Calculated properties

Compound  Symmetry  Functional  Heat of formation [eV per atom]  expt.
YBr2Cl  C2/m  r²SCAN+rVV10  -2.31  -
SnPdCe  Pnma  r2SCAN meta-GGA  -0.93  -
CuHfSiAs  P4/nmm  r2SCAN meta-GGA  -0.59  -
Co$_6$Fe$_5$Si  Immm  r2SCAN meta-GGA  -0.27  -
Ga$_4$Fe$_3$  C2/m  r2SCAN meta-GGA  -0.11  -
zircon-type cerium(IV) orthosilicate  -  HSE06 hybrid DFT  -3.18  formation enthalpy = -1972 kJ/mol (powder, 298 K, oxide melt solution calorimetry)
Sr3CdS4  Pmmm  r2SCAN meta-GGA  -1.98  -
Ba$_5$Sb$_4$  Cmce  r2SCAN meta-GGA  -1.31  -